| compound | space group | expt. | method | formation energy [eV per atom] |
|---|---|---|---|---|
| Cr$_{4}$TiAs$_{3}$S | C2/m | - | DFT-PBEsol | -0.46 |
| titanium tungsten aluminum carbide (Ti$_{2}$W$_{2}$AlC$_{3}$) | R-3m | - | DFT-r2SCAN | -0.58 |
| LiNb6O12 | P-1 | - | DFT-r2SCAN | -2.69 |
| potassium lanthanum telluride (KLaTe$_{2}$) | I4/mcm | - | r²SCAN+rVV10 | -1.50 |
| actinium tantalum oxide (AcTaO$_{4}$) | P2/c | - | DFT-r2SCAN | -3.51 |
| Al$_{3}$ZnCu$_{2}$PdRh | P4mm | - | DFT-r2SCAN | -0.60 |
| sodium yttrium iridium silicide (Na$_{2}$YIr$_{4}$Si$_{4}$) | I4/mmm | - | DFT-r2SCAN | -0.80 |
| barium mercury telluride (Ba$_{3}$HgTe$_{3}$) | P4/nmm | - | r²SCAN+rVV10 | -1.76 |
| barium niobium vanadium oxide (Ba$_{3}$Nb$_{32}$VO$_{56}$) | Pm | - | DFT-r2SCAN | -2.72 |
| intermetallic LiMoPd$_{3}$ | I4mm | - | DFT-r2SCAN | -0.18 |
| TaNb4S4 | Pm | - | DFT-r2SCAN | -0.93 |
| lutetium aluminum telluride (LuAlTe$_{3}$) | Pnma | - | HSE06+D3 | -1.02 |
| karrooite (MgTi2O5) | Cmcm | formation enthalpy -2508 kJ/mol (powder, 298 K, quoted from thermochemical tables) | r²SCANh | -3.31 |
| Mg2NiB6 | Pbam | - | DFT-r2SCAN | -0.21 |
| lanthanum iridium silicide (La$_{4}$Ir$_{9}$Si$_{2}$) | P-3m1 | - | r²SCAN+rVV10 | -0.85 |
| intermetallic MgZr$_{3}$Al$_{3}$ | P-6m2 | - | DFT-r2SCAN | -0.34 |
| Tl2ZrO5 | Pnma | - | DFT-r2SCAN | -1.83 |
| yttrium titanium carbide (Y$_{6}$Ti$_{21}$C$_{26}$) | Fm-3m | - | DFT-r2SCAN | -0.68 |
| SrRuO3(O2) | P-1 | - | r²SCAN+U | -1.44 |
| HfCuCsTeS$_{2}$ | Cmcm | - | r²SCAN+rVV10 | -1.27 |
| titanium dioxide(B) | - | TiO2 (P42/mnm): formation enthalpy -943.9 kJ/mol (298 K, CODATA review of thermochemical data) | DFT-HSE06 | -3.21 |
| Na$_{8}$GdGa$_{4}$AlGe$_{6}$O$_{24}$B$_{2}$H$_{8}$ | P-4 | - | DFT-r2SCAN | -1.76 |
| magnesium tungsten nitride (Mg$_{3}$WN$_{4}$) | I-43m | - | DFT-HSE06 | -0.83 |
| intermetallic Pt$_{5}$AgSn$_{2}$ | P4/mmm | - | DFT-r2SCAN | -0.29 |
| Ti$_{4}$K$_{5}$O$_{6}$F$_{9}$ | P-3m1 | - | DFT-HSE06 | -3.18 |
| intermetallic CoPt$_{2}$ | P-3m1 | - | DFT-r2SCAN | -0.11 |
| CaRe2O8 | I-4 | - | DFT-r2SCAN | -2.14 |
| Cd$_{2}$Ag$_{2}$P$_{3}$S$_{9}$ | C2 | - | DFT-HSE06 | -0.42 |
| SnNF | P-3m1 | - | vdW-DF-cx | -0.82 |
| sodium barium copper phosphide (NaBa$_{3}$Cu$_{3}$P$_{3}$) | R3m | - | r²SCAN+rVV10 | -0.71 |
| cesium zirconium telluride (CsZrTe$_{2}$) | R-3m | - | r²SCAN+rVV10 | -1.17 |
| rubidium dititanate | C2/m | - | DFT-r2SCAN | -2.90 |